DFT results

Task: estimate the r²SCAN result for CdS (P63mc).
Answer: lowest ω_opt(Γ) (< 0 if imaginary) 20.18 1/cm, mean electronic dielectric constant ε_∞ 5.480 and long-wavelength refractive index n_∞ averaged over polarisation directions 2.341
Experimentally, CdS (greenockite, P63mc) has a refractive index of 2.506 (at 589 nm, anisotropic crystal). Experimentally, CdS (hexagonal, P63mc) has an electronic permittivity of 5.3 (298 K).

Q: What does LDA give for K3AgCr2O8 (P-3m1)?
A: The calculated E_gap is 2.09 eV.

Task: estimate the PBE0@PBE result for cubic Ba₂ZrPbO₆ (Fm3̄m).
Answer: calculated direct gap E_g,dir 4.707 eV

Q: What does MACE-MPA-0+D3(BJ) (machine-learned potential) give for MgCd2HgS4 (Cm) (remark: without LO-TO splitting)?
A: The highest optical phonon frequency at Γ is 333 1/cm.

Task: estimate the PET-OMat-S (machine-learned potential) result for monoclinic Sc₄YB₂N₇ (Cm).
Answer: B_0 117 GPa

Task: estimate the GGA-PBEsol result for tetragonal Ge₂ZrSiO₆ (P4/mmm) (remark: doubtful).
Answer: reciprocal of the direction-averaged inverse hole effective mass 1.466 m₀

Task: estimate the GGA-PBEsol result for Rb2HgF4 (I4/mmm) (at 1 GPa).
Answer: conduction-band effective mass 0.61 m₀

Task: estimate the AM05 result for tetragonal Sn₄As (I4/mmm) (same cell size and shape as Bi₄As).
Answer: mean density of states in a window of roughly ±0.2 eV centred on E_F 0.596 states/eV per atom

Task: estimate the GGA-PBE result for a sheet of germanium monoselenide.
Answer: conduction band minimum below the vacuum level 3.39 eV

Task: estimate the GGA-PBE result for orthorhombic strontium zirconium oxide (Imma).
Answer: mean atomic volume 14.2 Å^3/atom
Experiment gives SrZrO3 (Pnma) a volume of 13.79 Å³/atom (diffraction).

Q: What does GGA-PBEsol give for monoclinic InCu₇O₄ (P2/m) (+1% [001] uniaxial strain)?
A: The longest Cu–neighbour distance in the first coordination sphere is 1.867 angstrom and the mean transverse strain ε_trans is -0.559 %.

Q: What does rev-vdW-DF2 give for trigonal Ge₂SbAsTe₅ (P3m1) (remark: doubtful: the gap is so narrow that the bands may be crossed or inverted)?
A: The calculated E_gap is 0.14 eV.

Q: What does MACE-MPA-0 (machine-learned potential) give for rhombohedral HfSi₇C₈ (R3m)?
A: The ΔE_f is -0.17 eV atom⁻¹.

Task: estimate the GGA-PBE result for Hg8S4Te3Se (P3m1).
Answer: mean atomic volume 31.1 Å^3/atom

Task: estimate the mBJ result for alpha-SnCN₂H₅I₃ (Amm2) (+1.5% [010] uniaxial strain).
Answer: reciprocal of the direction-averaged inverse hole effective mass 0.132 m₀

Task: estimate the PBE+D3(BJ) result for 1T-PtSe2 (P-3m1) (+2.4% uniaxial strain along [1-100]).
Answer: mean transverse strain ε_trans -0.886 %